AuTa4C2S (space group P-6m2, no. 187)
functional: GGA-PBEsol
electrical resistivity at 300 K: 34 μΩ-cm

Al2Mo (space group Pmmn, no. 59)
functional: r²SCAN
electrical resistivity at 300 K: 11 μΩ-cm
measured: Al2Mo (phase not stated): resistivity = 241 μΩ cm (293 K)

AuPdYMg (space group F-43m, no. 216)
functional: GGA-PBEsol
remark: doubtful: two programs disagree under PBEsol
electrical resistivity at 300 K: 20 μΩ-cm

AgSc4Zr (space group P4/mmm), on the lattice of MgSc4Zr
functional: r²SCAN
electrical resistivity at 300 K: 99 μΩ-cm

Al4AgNi2Co (space group P4/mmm, no. 123)
functional: GGA-PBEsol
electrical resistivity at 300 K: 12 μΩ-cm

MoP2 (space group Cmc2_1, no. 36), [001]–[010] shear strain: +6.75%
functional: r²SCAN
remark: doubtful
electrical resistivity at 300 K: 39 μΩ-cm
measured: unstrained MoP2 (orthorhombic Cmc21): resistivity = 25.78 μΩ cm (single crystal, 300 K, four-probe resistivity)

VTa2Ge6 (space group C222, no. 21)
functional: r²SCAN
electrical resistivity at 300 K: 62 μΩ-cm

AlTi (space group Pmma, no. 51)
functional: r²SCAN
electrical resistivity at 300 K: 30 μΩ-cm
measured: AlTi (P4/mmm): resistivity = 31 μΩ cm (295 K)

Au2PtZn4 (space group R-3m)
functional: GGA-PBEsol
electrical resistivity at 300 K: 10 μΩ-cm

Rh6TiV (space group P4/mmm, no. 123)
functional: r²SCAN
electrical resistivity at 300 K: 10 μΩ-cm

TiTaMo2 (space group Pmmm)
functional: r²SCAN
electrical resistivity at 300 K: 18 μΩ-cm

Cu2Ti (space group P6/mmm, no. 191)
functional: GGA-PBEsol
electrical resistivity at 300 K: 23 μΩ-cm